Calculated properties

When Co2MnGe (Fm-3m) is measured, the saturation moment per atom is 1.278 μB (saturation magnetisation). At the hybrid DFT (HSE06) level, full-Heusler Co<sub>2</sub>MnGe shows a magnetic moment of 1.31 μB/atom. At the EAM (force field) level, Cu<sub>3</sub>PtCo<sub>2</sub> (space group Amm2, No. 38) shows a bulk modulus B of 162 GPa. At the PBEsol+DMFT level, InNi<sub>2</sub>CoSb (space group P-6m2, No. 187) shows a long-time d-shell moment in the paramagnet (maximum over sites) of 0.233 μ_B, a maximum short-time (τ = 0) d-shell moment of 1.341 μ_B and a m*/m<sub>band</sub> of 1.468. At the TASK level, PbO (space group Pmn2<sub>1</sub>, No. 31) (remark: doubtful) shows an electron effective mass m* of 0.34 m_0. According to DFT (r2SCAN), Zr3Ti3Sn2 (space group P-6m2) (1 + 1 superlattice) has a D<sub>calc</sub> of 6.720 g/cm3, a mean nearest-neighbor separation of 3.040 Å, a cell parameter a of 6.130 Å, a unit-cell parameter c of 4.971 Å, a mean interatomic distance between titanium and its 12 nearest neighbouring atoms of 3.057 Å and a mean interatomic distance between zirconium and its 12 nearest neighbouring atoms of 3.060 Å. According to WC, Ag<sub>2</sub>PdSe (space group Cmcm, No. 63) has a calculated bandgap of 0.00 eV. In the lab, ZrSi (Pnma) shows a = 6.993, b = 3.784, c = 5.3 Å (powder, Debye-Scherrer XRD, on the paper's own axes) and a density of 5.56 g/cm³ (B27 orthorhombic). According to DFT (r2SCAN), α-ZrSi has a cell parameter a of 7.007 Å, a unit-cell parameter b of 3.793 Å, a unit-cell parameter c of 5.316 Å, a D<sub>calc</sub> of 5.609 g/cm3, a mean nearest-neighbor separation of 2.601 Å and a mean interatomic distance between silicon and its 9 nearest neighbouring atoms of 2.717 Å. According to DFT (r2SCAN), AuAgGeO<sub>2</sub> (space group C2/c, No. 15) (remark: doubtful) has an electron effective mass m* of 0.36 m_0. At the PET-OMat-S (machine-learned potential) level, GaAu<sub>3</sub>Te<sub>2</sub>Se<sub>2</sub> (space group Cm, No. 8) (superlattice with 2/2 periodicity) shows an atomic volume of 28.2 Å^3/atom. At the TASK level, a sheet of VSe2H (two layers, turned 180°, Se over H) shows a CBM depth below vacuum of 4.13 eV. Experiment gives VB2 (P6/mmm) a band gap of 0 eV (a metal, no gap). According to hybrid DFT (HSE06), AlB2-type VB<sub>2</sub> has a calculated bandgap of 0.00 eV. According to DFT (PBEsol), Pt<sub>3</sub>Ta (space group P-6m2, No. 187) has an average DOS within approximately ±0.4 eV of the Fermi level of 0.687 states/eV per atom. According to r²SCAN+D3(BJ), NbWSe<sub>2</sub>S<sub>2</sub> (space group P3m1, No. 156) (superlattice with 4/4 periodicity) has an atomic volume of 19.9 Å^3/atom. According to DFT (r2SCAN), fluorite-type PtAl2 (space group Fm-3m) has a Poisson's ratio (Hill) of 0.358, a longitudinal sound speed in the polycrystalline material of 5.001 km/s, an isotropic aggregate V<sub>S</sub> of 2.349 km/s and a Debye temperature Θ<sub>D</sub> from the average sound velocity of 305.2 K. In the lab, AlAgS2 (I-42d) shows a band gap of 3.13 eV (single crystal, room-temperature gap). According to hybrid DFT (HSE06), AlAgS<sub>2</sub> (space group P3m1, No. 156) has a calculated bandgap of 2.84 eV. At the DFT (r2SCAN) level, Ti<sub>2</sub>SeS (space group P-6m2, No. 187) (superlattice with 2/2 periodicity) shows an average DOS within approximately ±0.4 eV of the Fermi level of 0.301 states/eV per atom. At the hybrid DFT (HSE06) level, InTi<sub>2</sub> (space group Cmcm, No. 63) shows an average DOS within approximately ±0.4 eV of the Fermi level of 0.613 states/eV per atom. At the DFT (r2SCAN) level, Cs2MoI3Br3 (space group P3m1) (1 + 1 superlattice) shows an atomic volume of 39.9 Å^3/atom. According to DFT (r2SCAN), HfTiWAl2Ga (space group P2/m) (2 + 2 superlattice) has an atomic volume of 16.6 Å^3/atom. According to DFT (PBEsol), YBiIn2O6 (space group P-3m1) (1 + 1 superlattice) has an atomic volume of 14.6 Å^3/atom. According to DFT (r2SCAN), FeMnW<sub>2</sub>V<sub>4</sub> (space group Pmm2, No. 25) (remark: doubtful: the cells may be in different spin or electronic states, so their differences needn't come from the stated change) has an atomic volume of 13.6 Å^3/atom. According to DFT (PBEsol), PdPtZr<sub>3</sub>Hf<sub>3</sub> (space group R3, No. 146) (superlattice with 1/1 periodicity) has an E<sub>form</sub> of -0.44 eV per atom. According to SevenNet-l3i5 (machine-learned potential), VZn<sub>2</sub>Se<sub>4</sub> (space group I-4, No. 82) has an E<sub>form</sub> of -0.58 eV per atom. According to hybrid DFT (HSE06), Ti4Ag (space group I4/mmm) has an E<sub>form</sub> of 0.03 eV per atom.